Calculated properties

r2SCAN gives B-tantala in C2/c a static dielectric constant of 32. As measured, Ta2O5 (phase not stated) has a static permittivity of 26 (approximate).
PBEsol+D3(BJ) gives C1 Ge2 Pb3 Si2 in Cm (remark: doubtful: it includes the strain energy of another functional's geometry) a formation energy of 0.6 eV/atom.
LDA predicts that As1 Nb2 Sb2 Ta1 in Imm2 (remark: doubtful: it includes the strain energy of another functional's geometry) has a formation energy of -0.3 eV/atom.
SCAN predicts that C1 Ge3 Sn1 V3 in P3m1 (in the unit cell of SnSi3CGe3) has a computed band gap of 0.0 eV.
LDA gives Br2 Cs2 I4 Mn1 Sr1 in I4/mmm a mean electron effective mass of 2.42 m_e.
PBEsol predicts that CsRbHOF in Cm has a mean electron effective mass of 0.46 m_e.
PBEsol gives B2S3 in Cmc21 (remark: without LO-TO splitting) a highest zone-center phonon frequency of 717 cm-1.
r2SCAN+D3(BJ)-ATM predicts that bismuth arsenate in I41/a (remark: without LO-TO splitting) has a highest zone-center phonon frequency of 813 cm-1.
r2SCAN+D3(BJ) predicts that Hf3 S2 Se2 Te2 in P3m1 (under biaxial strain of -1.5% in the (0001) plane) has a strain normal to the (0001) plane of 0.711 %.
r2SCAN gives B2 N1 P1 in I-42d (+2% uniaxial deformation along [100]) (remark: without LO-TO splitting) a highest zone-center phonon frequency of 920 cm-1.
LDA gives AlPS4 in I-4 a computed smallest direct gap of 2.507 eV.
rVV10 predicts that P1 S1 Se2 Zn1 in P-1 has a shear modulus (Hill average) of 14.59 GPa, a Young's modulus (Hill average) of 38.00 GPa, a highest zone-centre vibration of the computed cell of 514.3 cm⁻¹, an energy of mixing from ZnPS3 and ZnPSe3 in the R-3 structure of 2.836 meV/atom and a Poisson's ratio (Hill average) of 0.303.
PBEsol predicts that HfNb3P4 in Pm-3m has a volume of 16 Å³/atom.
rVV10 predicts that lead(II) oxide in Pnma (under biaxial strain of -2% in the (100) plane) has a volume of 19 Å³/atom. In the lab, unstrained PbO (P4/nmm) shows a volume of 19.64 Å³/atom (diffraction).
r2SCAN+rVV10 gives S1 Te2 Zn3 in Imm2 a volume of 25 Å³/atom.
PET-OMAD-S (machine-learned potential) predicts that BaCu4As2 in Cmmm (at 5 GPa) (remark: without LO-TO splitting) has a highest zone-center phonon frequency of 274 cm-1.